DFT results

CH3N(CH3)CHCN(CH3)CH3/Co(0001)
functional: RPBE//rev-vdW-DF2
remark: the same calculation in rev-vdW-DF2 missed its lab check
formation energy referenced to gas-phase CH4, NH3 and H2: 8.57 eV

HfO2 (amorphous, 6.7 surface OH per nm²), C atom (bonded to H, N and 2 C; one of 2 alike) of intact adsorbed SiH3(NiPr2), surface concentration Γ = 0.84 nm⁻²
functional: HSE06 ΔSCF on r2SCAN+rVV10 geometries
remark: its lab check passed, but had no case like this; one small patch, and a learned potential made the glass
BE(C 1s) relative to E_vac of the surface prior to adsorption (single-line experimental calibration): 290.61 eV

O vacancy near the interface of Hf0.5Zr0.5O2 on SiO2 on Si(001), 2.8 Å into the amorphous Hf0.5Zr0.5O2 from interface 3, the second interface of SiO2 with Hf0.5Zr0.5O2, at a site bonded to 1 Hf + 3 Zr
functional: r²SCAN
remark: one site in one model; a metastable level in HSE06; the same calculation in HSE06 missed its lab check
trap energy ET − EV for the +1/0 transition, referenced to the Si valence band: 0.09 eV

rock-salt tin monoarsenide (#225)
functional: GGA-PBEsol
remark: not checked against measurements; the phonons aren't converged
electron-phonon coupling strength λ: 0.467
λtr: 0.515
logarithmic mean phonon energy, ω_log: 13.7 meV
experiment: electron–phonon coupling constant = 0.7 (NaCl-type (rock salt), by McMillan's formula, heat capacity with McMillan formula)

gaseous MnCp(OH)⁻, quintet, anion of: (cyclopentadienyl)(hydroxo)manganese
functional: B2GP-PLYP-D3(BJ)//ωB97X-D3(BJ)
remark: spin-contaminated
septet electronic energy relative to the quintet: 0.16 eV

bare Mo(110) versus amorphous SiO2 with 4.1 OH per nm², initial uptake of tricarbonyl(trimethylenemethane)ruthenium after the inhibitor butanal (100 Pa; a layer with a one-molecule gap in each cell wherever it stays), precursor at 10 Pa
functional: transition-state theory on optB88-vdW//r2SCAN+rVV10 (no better than guessing on published processes)
remark: r2SCAN+rVV10 missed its lab check on sticking probabilities; first steps on ideal surfaces, not a film's selectivity; one patch of a glass that a learned potential made; the reference surface relaxed to a lower form; the slab has a lower form; this approach missed its lab check on selectivity; uptake on Mo(110) is rough
decadic logarithm of the uptake rate ratio r(Mo(110))/r(SiO2) at 150 °C: -19.4

Mo(110) with adsorbed AlH3(N(CH3)3)
functional: rev-vdW-DF2
remark: some starts fell apart, so it may be short-lived
zero-point energy change on adsorption (ΔZPE): 0.04 eV
q_Bader(ads): 0.00 e
ΔΦ_ads at an area of 1.12 nm² per adsorbate: -1.88 eV
upper end of the adsorbate's harmonic vibrational spectrum: 3047 cm^-1

wurtzite-structure GaN with 33.3% of its cation sites occupied by Dy, fully relaxed, single Ga32Dy16N48 SQS, single domain
functional: r2SCAN+rVV10
remark: not checked against measurements
piezoelectric tensor component e33: 1.71 C/m2
piezoelectric tensor component e31: -0.65 C/m2
piezoelectric tensor component e15: -0.35 C/m2
clamped-film piezoelectric coefficient e31,f: -1.57 C/m2

cobalt disilicide (#225), diffusion of interstitial Au
functional: PBEsol on r2SCAN geometries
remark: not checked against measurements; a lower, disordered structure isn't counted
3D migration barrier: 3.11 eV
dissolution energy of Au at the rate-limiting saddle point (reference: bulk gold): 4.38 eV

short-circuited SrRuO3/PbTiO3/SrRuO3 (001) capacitor with a tetragonal P4mm film and SrO-terminated electrodes, monodomain ferroelectric of 25 cation planes with TiO2 terminations, cubic-perovskite-type SrRuO3 epitaxially strained to it, atomically sharp interfaces
functional: TASK on r2SCAN+rVV10 geometries
remark: the same calculation in r2SCAN+rVV10 missed its lab check; sensitive to spin; carriers spilled into the film in r2SCAN+rVV10, so barriers and fields reflect a pinned band edge, not the interface; includes any change in the interface's bonding
electron barrier change ΔΦn upon polarization switching (away from the electrode minus toward it): 2.33 eV

a-InGaZnO (In:Ga:Zn = 1:3:6), O atom (bonded to 1 Ga and 3 Zn; 2.96 Å from the defect) at an O vacancy holding one H (charge -1; as H on metal; the missing O was bonded to 1 In, 1 Ga and 1 Zn; nearest metals Ga at 2.1 Å, Zn at 2.3 Å, Zn at 3.1 Å, In at 3.4 Å and Zn at 3.5 Å)
functional: r²SCAN
remark: not checked against measurements; a learned potential made the glass; it may ionize in a larger cell; metals trap two of the electrons, and in HSE06 such forms are almost never as stable as charge +1; without the cell's charged background, about 0.2 eV higher per unit of positive charge; with the core hole its sign may differ
initial-state ΔBE(O 1s) vs. the O mean in the defect-free film: 0.28 eV
defect-induced initial-state shift in the O 1s binding energy of the same atom: -0.08 eV

Si(100)-(2×1), with one F on each dimer atom, etch step (*Ge)2SiF2 → the surface without it + SiF2(g) (SiF2 leaving; once the site has reacted with 1 F2; Ge in place of three of the site's Si neighbours), 1.18 nm² cell
functional: HSE06-D3(BJ)//r2SCAN+rVV10
remark: not checked against measurements
reaction energy to the adsorbed products, before desorption: 2.53 eV

gaseous V(OiPr)⁻, anion of: isopropoxovanadium
functional: ωB97M-V//ωB97X-D3(BJ)
lowest-energy spin multiplicity: 4

gaseous In(C2H5)3
functional: ωB97M-V//r2SCAN+rVV10
remark: only r2SCAN+rVV10 has a lab check's verdict
dimerisation energy per dimer, negative if bound: -0.53 eV

transfer of one CH3CH(CH3)O group from adsorbed Ti(CH3CH(CH3)O)3 to the Al-terminated Al3Ti(110) surface to leave adsorbed Ti(CH3CH(CH3)O)2
functional: r2SCAN+rVV10//rev-vdW-DF2
remark: this method puts whole depositions too far uphill; may include the slab's own magnetism
ΔE_rxn (species adsorbed separately): 0.41 eV

amorphous In-Ga oxide (In:Ga = 1:2), Ga atom (neighbours O at 1.83, 1.86, 1.89 and 1.98 Å; H at 2.11 Å; nearest metal Ga at 3.08 Å; 2.11 Å from the defect) at interstitial H (charge 0; as H on metal; nearest metals Ga at 2.1 Å, Ga at 2.5 Å, In at 2.5 Å, Ga at 2.6 Å and Ga at 3.1 Å)
functional: LAK on r2SCAN geometries
remark: a learned potential made the glass; the isotropic part lacks core polarization; this form is never the stable one in HSE06
isotropic average Tr(A)/3 of the ⁶⁹Ga hyperfine tensor: -129 MHz
⁶⁹Ga hyperfine tensor eigenvalue closest to zero: -120 MHz
intermediate-magnitude principal value of the ⁶⁹Ga hyperfine tensor: -132 MHz
⁶⁹Ga hyperfine principal value (largest in magnitude): -134 MHz

restructured a-Si3N4 with NH2 and NH, recoil ejection of H from the surface, PKA: outermost H with 1 H–N bond to the surface, direction: outward normal, cell: 1.16 nm², temperature: 0 K
functional: r2SCAN molecular dynamics
remark: not checked against measurements; a learned potential made the glass; from the kinematics of one elastic head-on hit from behind, so not a sputtering threshold
lowest helium ion kinetic energy that can impart the threshold recoil: 8.67 eV
lowest neon ion kinetic energy that can impart the threshold recoil: 30.8 eV
lowest argon ion kinetic energy that can impart the threshold recoil: 58.1 eV
lowest krypton ion kinetic energy that can impart the threshold recoil: 119 eV
lowest xenon ion kinetic energy that can impart the threshold recoil: 184 eV
minimum incident electron energy to transfer the threshold recoil energy: 2.56 keV

In/Ta co-substituted Pca2₁ Hf0.5Zr0.5O2 (In on 6.25% of cation sites, Ta on 6.25% of cation sites), zero external stress, random alloy modelled by one Hf14Zr14In2Ta2O64 SQS
functional: r2SCAN+rVV10
mass per unit volume: 8.367 g/cm^3
effective polar phonon frequency ω_eff: 307 cm^-1

indium gallium zinc oxide (#10), N-Li pair (N_O–Li_Zn), Ga and Zn ordered in rows, charge +1, spin 1/2, on the O site with 2 Ga and 2 Zn at a mean 2.03 Å, about C1 symmetry, nucleus: In with 6 O at 2.09 to 2.28 Å, 3.02 Å from the atom with the most spin
functional: DD-PBE0 on HSE06 geometries
remark: this charge is never the stable one
NQCC of ¹¹⁵In: 127 MHz
N↑ − N↓ in the atom's Voronoi cell: 0.000 electrons

wurtzite-structure GaN with 41.7% of its cation sites occupied by Lu, zero external stress, random alloy modelled by one Ga28Lu20N48 SQS
functional: GGA-PBEsol
remark: not checked against measurements
k_t²: 12.6 %

BH2OH adsorbed on Ru(0001)
functional: r2SCAN+rVV10//rev-vdW-DF2
remark: the same calculation in rev-vdW-DF2 missed its lab check
adsorption energy, with more negative values meaning stronger binding: -2.51 eV
formation energy referenced to gas-phase BH3, H2O and H2: -3.92 eV

formation of [In(C2H3N)(H2O)5]³⁺ from [In(H2O)6]³⁺ and C2H3N in water with loss of H2O, ligand, in any protonation state: acetonitrile
functional: PBE0-D3(BJ)/SMD//B3LYP-D4 with no outer waters
remark: the same calculation in ωB97M-V/SMD missed its lab check; the method's mean absolute error on like measurements is 8.8 log units
decadic logarithm of the complexation constant at 25 °C: -0.8

unsupported 8-cation-layer (011) slab cleaved from ferroelectric o-ZrO2 (Pca21), polar c axis, +3% in-plane biaxial strain, unpassivated, face labels refer to the polarization before relaxation
functional: LDA on r2SCAN+rVV10 geometries
remark: not checked against measurements; the film left that phase as it relaxed, and what it became depends on the search
surface excess energy per unit area, averaged over both sides and referenced to the equally strained crystal: 1.420 J m⁻²
energy relative to the unstrained bulk monoclinic (P21/c) phase: 590.0 meV per cation
vacuum level step across the film (positive-polarization side minus negative-polarization side): 0.00 eV

stacking fault on (1 1 0) with displacement vector 1/4[1 -1 1] in C11b MoSi2
functional: GGA-PBEsol
remark: not checked against measurements
stacking fault energy: 0.293 J/m²